First-principles data

We ran PBE on NaYAsBr (space group R3m) (at 4 GPa) and found that its volume is 25 Å3/atom. When WS2 (space group P63/mmc) (biaxially strained by +1.2% in the (0001) plane) is calculated with GFN1-xTB (tight binding), the volume is 17 Å3/atom. Experiment gives unstrained WS2 (P63/mmc) a volume of 17.68 Å³/atom (diffraction). We ran PBE+U on BiCrNi2O6 (space group Ama2) and found that its volume is 13 Å3/atom. We ran MACE-MPA-0 (machine-learned potential) on NaAsS2 (space group R-3m) (at 4.5 GPa) and found that its volume is 19 Å3/atom. When NaAsS2 (P21/c) at ambient pressure is measured, the volume is 23.00 Å³/atom (diffraction). When Ir3Ga (space group Pm-3m) is calculated with rev-vdW-DF2, the volume is 14 Å3/atom. We ran CHGNet 0.3.0 (machine-learned potential) on AgInMo2O8 (space group I-4) (at 20 GPa) and found that its volume is 11 Å3/atom. When CsCl-type RuAl is calculated with MS2, the volume is 13 Å3/atom. When it is measured, the volume is 13.39 Å³/atom (diffraction). We ran PET-OMat-S (machine-learned potential) on TaTiMoP3 (space group P3m1) and found that its volume is 15 Å3/atom.